Calculated properties

## Fe (Fm-3m), (110) surface, 3.6 Å film
DFT (PBEsol) results
remark: doubtful
electron work function: 4.6 eV
experiment: Fe (Im-3m): work function 5.12 eV ((110) face)

## (101)-oriented Zr₂Zn surface (I4/mmm), 12.6 Å thick film
DFT (PBE) results
electron work function: 3.4 eV

## (110)-oriented VTiGe₂Si₂ surface (F222), 8.4 Å thick film
DFT (r2SCAN) results
electron work function: 4.1 eV

## SnCuO₂ (P4mm), 2D sheet, 3L
PBE+D3(BJ) results
remark: doubtful: the k-mesh, or the interpolation on it, may be too coarse
electron work function: 5.2 eV

## ReMoSe₃S, 2D sheet
DFT (PBE) results
electron work function: 4.3 eV

## Pt₂GeSi, (100) surface slab, with a thickness of about 7 Å, orientation given in the ordered crystal's own axes
DFT (LDA) results
electron work function: 5.1 eV

## (110)-oriented rock-salt tin antimonide surface (Fm3̄m), 12.9 Å thick film
DFT (PBE) results
electron work function: 4.4 eV

## (112̄0)-oriented NiPd surface (R3̄m), 8.0 Å thick film
DFT (PBEsol) results
electron work function: 4.8 eV